Simulation summary

ilmenite-type MnSnO$_3$ [R$\bar{3}$] was studied in r²SCAN, where its compression modulus equals 161 GPa. As measured, MnSnO3 (perovskite, Pnma) has a bulk modulus of 196 GPa (high-pressure phase, extrapolated to zero pressure, diamond-anvil powder XRD).
Within r²SCAN, Ti$_2$Co$_3$Sn$_2$ [R3m] is found to have a compression modulus of 150 GPa.
high-temperature clinopyroxene LiCrSi$_2$O$_6$ was studied in r2SCAN+U, where its compression modulus equals 136 GPa.
CaN$_2$ [I4/mmm] was studied in r²SCAN, where its compression modulus equals 87 GPa. As measured, it has a bulk modulus of 89 GPa (298 K, synchrotron powder XRD in a diamond-anvil cell).
Within r2SCAN+rVV10, Cd$_4$ZnTe$_5$ [I$\bar{4}$] is found to have a compression modulus of 44 GPa.
Within r²SCAN, VCoSi [Pnma] is found to have a compression modulus of 194 GPa.
Within r²SCAN, L12 Ni$_3$Ge is found to have a compression modulus of 215 GPa.
BaBe$_2$Si$_2$O$_7$ [Pmn2$_1$] was studied in r²SCAN, where its compression modulus equals 93 GPa.
Dy3Ir7B2 [R-3m] was studied in r²SCAN, where its compression modulus equals 230 GPa.
Within r2SCAN+rVV10, CaB$_2$C$_6$ [P6/mmm] is found to have a compression modulus of 143 GPa.
La$_2$MoO$_5$ [P4/m] was studied in r2SCAN+U, where its compression modulus equals 130 GPa.
ZrTi$_3$As$_4$ [P3m1] was studied in r²SCAN, where its compression modulus equals 126 GPa.
Ti$_2$N [P4/nmm] was studied in r²SCAN, where its compression modulus equals 202 GPa.
Within r²SCAN, FeRh$_6$B$_3$ [Cm] is found to have a compression modulus of 245 GPa.
BaCaZr$_8$(PO$_4$)$_{12}$ [P$\bar{1}$] was studied in r2SCAN+rVV10, where its compression modulus equals 53 GPa.
Within r²SCAN, tetragonal tungsten bronze Ba$_3$Ta$_5$O$_{15}$ is found to have a compression modulus of 188 GPa.
triclinic MnC4N4H20Te2 [P-1, #2] was studied in r2SCAN+rVV10, where its compression modulus equals 14 GPa.
LaNb$_2$Os$_2$ [I4/mmm] was studied in r2SCAN+rVV10, where its compression modulus equals 171 GPa.
Within r²SCAN, BaSr$_2$MgO$_4$ [Cmmm] is found to have a compression modulus of 95 GPa.
Within r2SCAN+rVV10, Rb$_2$AsCl$_5$ [I4mm] is found to have a compression modulus of 16 GPa.
K$_3$Ga$_2$As$_2$ [Immm] was studied in r²SCAN, where its compression modulus equals 26 GPa.
Ca2Pt2Ge [C2/c] was studied in r²SCAN, where its compression modulus equals 85 GPa.
Within r2SCAN+U+rVV10, AgCoPO4 [Pnma] is found to have a compression modulus of 122 GPa.
Ca4Ni3C5 [C2/m] was studied in r²SCAN, where its compression modulus equals 87 GPa.